Benchmark for Cs2CuNbSe4 (Fddd)

Volume
- calculated, rVV10: 33.49 Å³/atom
- calculated, DFT-PBE: 35.64 Å³/atom
- calculated, vdW-DF3-opt2: 32.62 Å³/atom
- calculated, revPBE+D3: 32.78 Å³/atom
- calculated, PBE0: 35.05 Å³/atom
- calculated, RPBE: 39.34 Å³/atom
- calculated, BLYP: 39.1 Å³/atom
- calculated, DFT-PBEsol: 32.51 Å³/atom
- calculated, PBE+D3: 32.76 Å³/atom
- calculated, DFT-r2SCAN: 34.46 Å³/atom
- calculated, DFT (LDA): 30.55 Å³/atom
- calculated, r2SCAN+D3: 33.13 Å³/atom
- calculated, optB88-vdW: 33.35 Å³/atom
- calculated, DFT-HSE06: 35.15 Å³/atom
- experiment: 33.39 Å³/atom (293 K, diffraction)